Compound; Symmetry; Method; K0 [GPa]; observed
cubic Ac3Pd4H12; No. 229; DFT (r2SCAN); 90; -
tetragonal CuGaSi2As4; No. 121; DFT (r2SCAN); 80; -
Ta8Mo4SbSe23; Cm; r²SCAN+rVV10; 49; -
orthorhombic CaTh(PO4)2 (calcium thorium phosphate); No. 59; DFT (r2SCAN); 106; -
trigonal Na3Ge3SbSi2O14; No. 150; DFT (r2SCAN); 78; -
rhombohedral BaMgNi3O8; No. 166; r²SCAN+U; 95; -
monoclinic RhAu2Hg2Cd3; No. 12; DFT (PBEsol); 93; -
Nb2Mo2C3; C2/m; DFT (r2SCAN); 228; -
Li2Mg2HfO5; C2/m; DFT (r2SCAN); 128; -
cubic Hf3Al3N; No. 227; DFT (r2SCAN); 153; -
orthorhombic TaVB2; No. 57; DFT (r2SCAN); 289; -
Sc3Hf2B4N3; P3m1; DFT (r2SCAN); 230; -
tetragonal ThZnSbN; No. 129; r²SCAN+rVV10; 79; -
MgTi4C3N2; C2/m; DFT (r2SCAN); 243; -
orthorhombic Nb2FeNiSi2; No. 26; DFT (r2SCAN); 196; -
RhMoO4; Cmmm; r²SCAN+U; 259; -
monoclinic Y2Mg3ONSe3Br; No. 11; r²SCAN+rVV10; 74; -
Ho2Ti2O7; Fd-3m; r²SCAN+U; 209; bulk modulus 213 GPa (high-pressure X-ray diffraction)
trigonal K2Zr6C3O6; No. 162; DFT (r2SCAN); 113; -
tetragonal Rb2InGaTe4; No. 121; r²SCAN+rVV10; 21; -
monoclinic ZrNb2S7; No. 11; r²SCAN+rVV10; 45; -
rhombohedral In4ZrS8; No. 160; r²SCAN+rVV10; 58; -
tetragonal Rb2CaF4; No. 139; DFT (r2SCAN); 41; -
Na3Er2IrS6; C2/m; DFT (r2SCAN); 55; -